First-principles data

Compound & Symmetry & System & Theory & Remark & Volume [Å³/atom] & observed \\
\hline
monoclinic AlNbO$_{4}$ & - & - & PET-MAD-S 1.6+D3(BJ) (machine-learned potential) & - & 11.7 & - \\
Cd4Mn6TeS3Se6 & Pm & - & PBEsol & - & 25.5 & - \\
ErZrBi & P4/nmm & at 4.5 GPa & SevenNet-0 (machine-learned potential) & - & 25.1 & - \\
CoNi$_{2}$Si$_{4}$ & R$\bar{3}$m & - & PBEsol & - & 12.6 & - \\
Fe2TeSeS2 & Pm & at 12 GPa & PET-OMat-S (machine-learned potential) & - & 15.2 & - \\
TiP-type HfAs & - & +3% biaxial strain in the (0001) plane & SCAN & - & 19.9 & - \\
Mn$_{5}$Ga$_{2}$Ge & I$\bar{4}$m2 & +1% biaxial strain in the (001) plane & HSE06 & not the ground state & 16.7 & - \\
WS$_{3}$ & Pm$\bar{3}$m & - & r2SCAN & - & 25.4 & - \\
TiSTe & Aem2 & - & rev-vdW-DF2 & - & 23.7 & - \\
Se & Cmme & at 1.5 GPa & r²SCAN+D3(BJ) & - & 27.2 & Se (P21/c) at ambient pressure: volume = 30.13 Å³/atom (diffraction) \\
lithium niobite (LiNbO$_{2}$) & - & -3% uniaxial strain along [1-100] & r2SCAN & - & 9.3 & unstrained LiNbO2 (P63/mmc): volume = 9.66 Å³/atom (diffraction) \\
Y4BiS3 & I4/mmm & - & r²SCAN+SOC & - & 23.9 & - \\